First-principles data

According to DFT (LDA), YGaAlN3 (P2_1, No. 4) (remark: doubtful: it includes the strain energy of another functional's geometry) has a heat of formation of -1.4 eV atom⁻¹. At the DFT (LDA) level, KNaTiO3 (C2/c) (remark: doubtful: it includes the strain energy of another functional's geometry) shows a heat of formation of -2.7 eV atom⁻¹. At the DFT-PBE level, In3AsSb2 (P3m1) (remark: doubtful: it includes the strain energy of another functional's geometry) shows a heat of formation of -0.1 eV atom⁻¹. According to DFT-PBE, Si5Ge7N16 (P1) (remark: doubtful) has a heat of formation of -0.5 eV atom⁻¹. At the DFT-PBEsol level, TaW2MoP4 (Pmm2, No. 25) (remark: doubtful: it includes the strain energy of another functional's geometry) shows a heat of formation of -0.7 eV atom⁻¹. According to PBE+D3(BJ), a nanosheet of MnS2 (P-1, No. 2) (1-layer) has a heat of formation of -0.6 eV atom⁻¹. At the DFT-r2SCAN level, Zr6FeS2 (P-62m, No. 189) shows a heat of formation of -0.8 eV atom⁻¹. According to DFT (LDA), LaGa2 (P6/mmm, No. 191) (remark: doubtful: it includes the strain energy of another functional's geometry) has a heat of formation of -0.7 eV atom⁻¹. In experiments on it, the formation enthalpy is -207.6 kJ/mol, or -0.7172 eV/atom (298 K, direct synthesis calorimetry). At the DFT (LDA) level, GaAlSb2 (R3m) (remark: doubtful: it includes the strain energy of another functional's geometry) shows a heat of formation of -0.2 eV atom⁻¹. At the r2SCAN+D3(BJ) level, GaAl2In2Sb5 (Cm) (remark: doubtful: it includes the strain energy of another functional's geometry) shows a heat of formation of -0.2 eV atom⁻¹. At the LAK level, wurtzite BP (remark: doubtful: it includes the strain energy of another functional's geometry) shows a heat of formation of -0.5 eV atom⁻¹. When BP (cubic, F-43m) is measured, the formation enthalpy is -29 kcal/mol (295 K, from violet phosphorus). At the DFT-PBEsol level, ordered Cd0.5Zn0.5Se (R3m, No. 160) shows a heat of formation of -0.6 eV atom⁻¹. According to MACE-MPA-0+D3(BJ) (machine-learned potential), SnSiGeN4 (P2_1/m, No. 11) has a heat of formation of -0.4 eV atom⁻¹. At the DFT-PBE level, Hg3ZnCdSeTe4 (Cm, No. 8) shows a heat of formation of -0.3 eV atom⁻¹. According to DFT (LDA), NaMnFeAs2 (Cmme, No. 67) (remark: doubtful: it includes the strain energy of another functional's geometry) has a heat of formation of -0.2 eV atom⁻¹. At the BLYP level, ordered Sc0.5Al0.5N (C2/m, No. 12) (remark: doubtful: it includes the strain energy of another functional's geometry) shows a heat of formation of -1.7 eV atom⁻¹. According to DFT (LDA), Ta2O5 (Cmmm, No. 65) has a heat of formation of -3.2 eV atom⁻¹. When Ta2O5 (phase not stated) is measured, the formation enthalpy is -2090 kJ/mol (298 K). At the DFT-PBEsol level, HfTi2GeO8 (Pm, No. 6) shows a heat of formation of -2.8 eV atom⁻¹. At the DFT-PBEsol level, SrCaTiSnO6 (I-4, No. 82) shows a heat of formation of -2.8 eV atom⁻¹. According to PBE+D3(BJ), WMo2S3Se3 (Cm, No. 8) has a heat of formation of -0.8 eV atom⁻¹. According to DFT (LDA), WGeSi (I4mm, No. 107) (remark: doubtful: it includes the strain energy of another functional's geometry) has a heat of formation of -0.2 eV atom⁻¹. At the PET-OMat-S (machine-learned potential) level, MnFeNi2 (Pmmm, No. 47) shows a heat of formation of 0.0 eV atom⁻¹. At the PBE+D3(BJ) level, ordered Cd0.5Hg0.5Cl2 (C2/m, No. 12) shows a heat of formation of -1.0 eV atom⁻¹. At the DFT (LDA) level, rhombohedral Bi2Se3 shows a heat of formation of -0.4 eV atom⁻¹. Experimentally, it has a formation enthalpy of -139.95 kJ/mol.